hexagonal ReSTe (P6₃mc, #186) | LDA | theoretical bandgap 0.00 eV
In2GaP3 (Imm2), (100) surface, 8.1 Å film | HSE06@PBE | theoretical bandgap 1.98 eV
rhombohedral cadmium(II) chloride (R3̄m, #166), freestanding sheet, layer count 1 | LDA | theoretical bandgap 3.67 eV; vs experimental value: bulk CdCl2 (R-3m): band gap = 6.4 eV (single crystal, near-normal-incidence reflectance)
monoclinic hafnium titanate(001) surface (P2/c, #13), slab thickness = 5.1 Å | PBEsol0 | theoretical bandgap 5.20 eV; vs experimental value: HfTiO4 (orthorhombic, Pbcn): optical gap = 3.42 eV (film, annealed, indirect allowed transition, XPS Hf:Ti 0.38:0.62, optical absorption)
ScSbSeTe₂, freestanding sheet | r²SCAN+rVV10 | theoretical bandgap 0.67 eV
A7 elemental antimony(0001) surface, slab thickness = 11.1 Å | PW91+SOC | theoretical bandgap 0.00 eV; vs experimental value: bulk Sb (amorphous): band gap = 0.1 eV
orthorhombic HfZr₃N₄ (Fmmm, #69) | WC | theoretical bandgap 0.00 eV
tetragonal BaGaO₂F (P4/mmm, #123) | LDA | theoretical bandgap 1.24 eV
tetragonal Ga₄AlAs₅ (I4̄, #82) | PBE0@PBE | theoretical bandgap 1.74 eV; vs experimental value: Al0.2Ga0.8As (alloy, F-43m): band gap = 1.76 eV (film, low temperature, -400 mV bias, photocurrent onset)
tetragonal SrCaZrRuO₆ (I4̄, #82) | PBE | theoretical bandgap 0.00 eV
monoclinic YHf (C2/m, #12) | PBE | theoretical bandgap 0.00 eV
monoclinic Ge₄SSeTe₂ (Pm, #6), freestanding sheet, layer count 1 | HSE06@PBE | theoretical bandgap 1.15 eV
trigonal GaAl₂Sb₃(112̄0) surface (P3m1, #156), slab thickness = 4.4 Å | PBEsol | theoretical bandgap 1.27 eV
Fe2B (I4/mcm), (101) surface, 6.4 Å film | PBEsol | theoretical bandgap 0.00 eV; vs experimental value: bulk Fe2B (I4/mcm): band gap = 0 eV (a metal, no gap)
triclinic HgZn₃S₂Se₂ (P1, #1) | HSE06@PBE | theoretical bandgap 1.67 eV
anatase (titania) | PBEsol | theoretical bandgap 2.08 eV; vs experimental value: band gap = 3.28 eV (anatase, commercial powder, 9 m2/g)